First-principles data

With DFT-PBEsol, we obtain for TiTaO4 (No. 115) (at 12 GPa) a lattice parameter along the a axis of 3.415 Å, a unit-cell parameter c of 4.902 Å, a calculated density of 8.508 g/cm³, an average nearest-neighbour interatomic distance of 1.973 Å, a minimum distance from Ti to its nearest neighbors of 1.978 Å and a longest Ti bond length in the first coordination shell of 1.978 Å.

Calculations on SnGe (F-43m) with DFT-PBEsol yield a lattice parameter along the a axis of 6.113 Å, a calculated density of 5.563 g/cm³ and an average nearest-neighbour interatomic distance of 2.647 Å.

With DFT-PBE, we obtain for BaPdZnAs2 (C2/m) a lattice parameter along the a axis of 13.03 Å, a cell parameter along the b axis of 4.294 Å, a unit-cell parameter c of 8.644 Å, a calculated density of 6.710 g/cm³, an average nearest-neighbour interatomic distance of 2.737 Å and an angle β between the conventional lattice vectors a and c of 110.0 degrees.

With PBE+D3(BJ), we obtain for ordered In0.5Ga0.5S0.5Se0.5 (No. 6) (+1.5% uniaxial strain parallel to [100]) a lattice parameter along the a axis of 6.709 Å, a cell parameter along the b axis of 3.805 Å, a unit-cell parameter c of 15.98 Å, a calculated density of 4.812 g/cm³, an average nearest-neighbour interatomic distance of 2.491 Å and a minimum distance from Se to its nearest neighbors of 2.492 Å.

Calculations on Cd2Zn4S3Te3 (No. 8) with DFT-r2SCAN yield a lattice parameter along the a axis of 13.85 Å, a cell parameter along the b axis of 4.182 Å, a unit-cell parameter c of 11.81 Å, a calculated density of 5.190 g/cm³, an average nearest-neighbour interatomic distance of 2.462 Å and an angle β between the conventional lattice vectors a and c of 115.5 degrees.

With DFT-PBEsol, we obtain for ordered Ta0.5Nb0.5VSi2 (No. 47) (at 8 GPa) a lattice parameter along the a axis of 3.339 Å, a cell parameter along the b axis of 4.310 Å, a unit-cell parameter c of 7.508 Å, a calculated density of 7.501 g/cm³, an average nearest-neighbour interatomic distance of 2.511 Å and a minimum distance from Si to its nearest neighbors of 2.509 Å.

With DFT-PBEsol, we obtain for MnS2 (No. 205) (ISPIN = 1) a lattice parameter along the a axis of 5.418 Å, a calculated density of 4.973 g/cm³ and an average nearest-neighbour interatomic distance of 2.251 Å. Experimentally, MnS2 (hauerite (pyrite type), Pa-3) has a density of 3.463 g/cm³ (natural mineral, specific gravity).

Calculations on TiCoAl2 (No. 123) with DFT-PBEsol yield a lattice parameter along the a axis of 3.770 Å, a unit-cell parameter c of 3.838 Å, a calculated density of 4.894 g/cm³ and an average nearest-neighbour interatomic distance of 2.666 Å.

With DFT-PBEsol, we obtain for CuAu-ordered Ga0.5Al0.5As (No. 115) a lattice parameter along the a axis of 4.013 Å, a unit-cell parameter c of 5.663 Å, a calculated density of 4.489 g/cm³ and an average nearest-neighbour interatomic distance of 2.455 Å.

Calculations on Ba2TiTaO6 (P4/mmm) with DFT-PBE yield a lattice parameter along the a axis of 4.074 Å, a unit-cell parameter c of 8.176 Å, a calculated density of 7.335 g/cm³ and an average nearest-neighbour interatomic distance of 2.185 Å.

Calculations on IrCo (No. 166) (-2.25% isotropic strain within the (0001) plane) with DFT-PBE (remark: not the ground state) yield a lattice parameter along the a axis of 2.604 Å, a unit-cell parameter c of 12.76 Å, a calculated density of 16.71 g/cm³, an average nearest-neighbour interatomic distance of 2.604 Å, a minimum distance from Co to its nearest neighbors of 2.604 Å and a longest Co bond length in the first coordination shell of 2.604 Å.

Calculations on Li2Fe3TeO8 (No. 186) with DFT-PBE yield a lattice parameter along the a axis of 5.956 Å, a unit-cell parameter c of 9.884 Å, a calculated density of 4.780 g/cm³, an average nearest-neighbour interatomic distance of 1.965 Å, a minimum distance from Fe to its nearest neighbors of 1.958 Å and a longest Fe bond length in the first coordination shell of 2.124 Å.

With DFT-PBE, we obtain for Cr4Zr2Si5 (Ibam) a lattice parameter along the a axis of 7.596 Å, a cell parameter along the b axis of 16.10 Å and a unit-cell parameter c of 4.955 Å. As measured, Cr4Zr2Si5 (Ibam) has a = 7.635, b = 16.125, c = 5.001 Å (on the paper's own axes).

With PBE+D3(BJ), we obtain for AlBNP (No. 187) a lattice parameter along the a axis of 3.158 Å, a unit-cell parameter c of 6.522 Å, a calculated density of 2.440 g/cm³, an average nearest-neighbour interatomic distance of 1.823 Å, a minimum distance from B to its nearest neighbors of 1.823 Å and a longest B bond length in the first coordination shell of 1.823 Å.

Calculations on Zn3STe2 (No. 21) (-1.2% isotropic strain within the (001) plane) with DFT-PBEsol yield a lattice parameter along the a axis of 5.763 Å, a cell parameter along the b axis of 17.23 Å, a unit-cell parameter c of 5.898 Å, a calculated density of 5.483 g/cm³, an average nearest-neighbour interatomic distance of 2.439 Å and a minimum distance from Zn to its nearest neighbors of 2.363 Å.

Calculations on Rb2FeSe2O6 (No. 166) with PBE+U yield a lattice parameter along the a axis of 5.723 Å and a unit-cell parameter c of 19.73 Å.

With DFT-PBE, we obtain for TaNbTe5 (No. 6) (at 4 GPa) a lattice parameter along the a axis of 5.384 Å, a cell parameter along the b axis of 5.432 Å, a unit-cell parameter c of 8.332 Å, a calculated density of 6.529 g/cm³, an average nearest-neighbour interatomic distance of 2.672 Å and a minimum distance from Ta to its nearest neighbors of 2.611 Å.

Calculations on Ba2TaSnO6 (No. 123) (at 2.5 GPa) with DFT-PBE yield a lattice parameter along the a axis of 4.161 Å, a unit-cell parameter c of 8.455 Å, a calculated density of 7.604 g/cm³, an average nearest-neighbour interatomic distance of 2.214 Å and a ⟨dNN⟩ (Ba site, 12-fold coordination) of 2.960 Å.

Calculations on Ti6VC2N5 (No. 160) (+0.5% isotropic strain within the (0001) plane) with DFT-PBEsol yield a lattice parameter along the a axis of 2.997 Å, a unit-cell parameter c of 50.80 Å, a calculated density of 5.447 g/cm³, an average nearest-neighbour interatomic distance of 2.098 Å, a minimum distance from V to its nearest neighbors of 2.056 Å and a longest V bond length in the first coordination shell of 2.097 Å.

Calculations on beta-GaN with DFT-PBEsol yield a lattice parameter along the a axis of 4.497 Å, a calculated density of 6.117 g/cm³, an average nearest-neighbour interatomic distance of 1.947 Å, a minimum distance from Ga to its nearest neighbors of 1.947 Å and a longest Ga bond length in the first coordination shell of 1.947 Å. When GaN (F-43m) is measured, a = 4.5 Å (zincblende, 298 K) and the density is 6.095 g/cm³ (zincblende).

With DFT-r2SCAN, we obtain for Ge4Si5C5 (No. 8) a lattice parameter along the a axis of 15.37 Å, a cell parameter along the b axis of 3.308 Å, a unit-cell parameter c of 8.082 Å, a calculated density of 4.255 g/cm³, an average nearest-neighbour interatomic distance of 1.916 Å and an angle β between the conventional lattice vectors a and c of 111.2 degrees.

With DFT (LDA), we obtain for CoCdSb2S2 (No. 6) (-3% isotropic strain within the (001) plane) a lattice parameter along the a axis of 5.006 Å, a cell parameter along the b axis of 3.608 Å, a unit-cell parameter c of 6.368 Å, a calculated density of 6.918 g/cm³, an average nearest-neighbour interatomic distance of 2.378 Å and a minimum distance from Cd to its nearest neighbors of 2.538 Å.

Calculations on PrV4Ir4Al4 (No. 139) with DFT-PBE yield a lattice parameter along the a axis of 8.690 Å and a unit-cell parameter c of 5.526 Å.

Calculations on Al2TaNbO8 (Cm) (+1.2% biaxial strain in the (001) plane) with DFT-PBEsol yield a lattice parameter along the a axis of 12.30 Å, a cell parameter along the b axis of 3.820 Å, a unit-cell parameter c of 6.425 Å, a calculated density of 5.271 g/cm³, an average nearest-neighbour interatomic distance of 1.874 Å and a minimum distance from Ta to its nearest neighbors of 1.810 Å.